Simulation summary

Q: What does DFT (PBE) give for Fe14CoNi (Pm-3m)?
A: The highest spin magnetic moment among all atomic sites is 2.510 μ_B.

Q: What does rev-vdW-DF2 give for CrCl6 (Im-3m) (on the lattice of MoCl6) (remark: doubtful: the smearing may have much effect on the result)?
A: The highest spin magnetic moment among all atomic sites is 0.220 μ_B.

Task: estimate the DFT (PBEsol) result for sidorenkite (Na<sub>3</sub>MnCPO<sub>7</sub>) (-1.6% [010] uniaxial strain).
Answer: highest spin magnetic moment among all atomic sites 4.370 μ_B, strain energy 0.954 meV/atom and stress along the uniaxial loading direction (positive for tension) -1.436 GPa

Task: estimate the DFT (PBE) result for MnRu<sub>3</sub>Si<sub>3</sub> (#62).
Answer: highest spin magnetic moment among all atomic sites 1.760 μ_B

Q: What does WC give for a free-standing 2D crystal of MnI<sub>2</sub> (manganese(II) iodide) (fixed CrI<sub>2</sub> cell)?
A: The highest spin magnetic moment among all atomic sites is 4.515 μ_B.

Task: estimate the DFT (r2SCAN) result for NaLi<sub>2</sub>V<sub>6</sub>O<sub>12</sub> (#147).
Answer: highest spin magnetic moment among all atomic sites 1.500 μ_B

Q: What does PBE+U give for CsFeSnO<sub>4</sub> (#44)?
A: The highest spin magnetic moment among all atomic sites is 4.190 μ_B.

Q: What does hybrid DFT (HSE06) give for a sheet of VPtS2Se2 (on the lattice of SnPtS2Se2)?
A: The highest spin magnetic moment among all atomic sites is 1.380 μ_B.

Q: What does WC give for LiVF<sub>3</sub> (#148) ((0001) plane strained biaxially by +1%)?
A: The highest spin magnetic moment among all atomic sites is 2.296 μ_B.

Q: What does PBE+U give for NiO (nickel oxide) (#166)?
A: The highest spin magnetic moment among all atomic sites is 1.685 μ_B.
Experiment gives it an ordered moment of 2 μB (rhombohedral, for Ni, neutron diffraction).

Task: estimate the PBE+U result for VBiO<sub>2</sub>F<sub>2</sub> (#15).
Answer: highest spin magnetic moment among all atomic sites 1.900 μ_B

Q: What does DFT (r2SCAN) give for NiTi<sub>2</sub>As<sub>2</sub>O<sub>10</sub> (#14)?
A: The highest spin magnetic moment among all atomic sites is 1.690 μ_B.

Task: estimate the PBE+U result for Rb<sub>2</sub>K<sub>4</sub>Cr<sub>2</sub>O<sub>7</sub> (#14).
Answer: highest spin magnetic moment among all atomic sites 1.940 μ_B

Task: estimate the hybrid DFT (HSE06) result for Fe<sub>2</sub>SbTe (#187) (+0.8% [0001] uniaxial strain).
Answer: highest spin magnetic moment among all atomic sites 2.527 μ_B

Task: estimate the DFT (PBEsol) result for AgCrS<sub>2</sub> (silver chromium disulfide) (#160) (-1.5% [1-100] uniaxial strain).
Answer: highest spin magnetic moment among all atomic sites 2.821 μ_B, strain energy 1.200 meV/atom and stress along the uniaxial loading direction (positive for tension) -1.389 GPa
Experimentally, unstrained AgCrS2 (R3m) has an ordered moment of 2.66 μB (for Cr, 1.5 K, neutron powder diffraction).

Task: estimate the PBE+U result for AgFeSnO<sub>4</sub> (#26).
Answer: highest spin magnetic moment among all atomic sites 4.300 μ_B

Task: estimate the DFT (r2SCAN) result for ordered Rb<sub>0.5</sub>K<sub>3.5</sub>CoO<sub>3</sub> (#12).
Answer: highest spin magnetic moment among all atomic sites 2.510 μ_B

Q: What does DFT (LDA) give for NiP<sub>2</sub>GeSe<sub>6</sub> (#5)?
A: The highest spin magnetic moment among all atomic sites is 1.054 μ_B.

Task: estimate the hybrid DFT (HSE06) result for a sheet of Ti2Cl3Br3.
Answer: highest spin magnetic moment among all atomic sites 0.906 μ_B

Q: What does r²SCAN+rVV10 give for MnZnTe2 (R3m) (remark: not the ground state)?
A: The highest spin magnetic moment among all atomic sites is 4.389 μ_B.

Task: estimate the DFT (PBEsol) result for KNaMnF<sub>4</sub> (#38).
Answer: highest spin magnetic moment among all atomic sites 4.370 μ_B

Task: estimate the PBE+U result for Zn<sub>2</sub>Cr<sub>2</sub>MnO<sub>8</sub> (#14).
Answer: highest spin magnetic moment among all atomic sites 4.560 μ_B

Q: What does WC give for a free-standing 2D crystal of CoNiBr<sub>4</sub> (+0.75% in-plane biaxial strain)?
A: The highest spin magnetic moment among all atomic sites is 2.474 μ_B.

Task: estimate the DFT (r2SCAN) result for AgNiPbO4 (Imma).
Answer: highest spin magnetic moment among all atomic sites 1.300 μ_B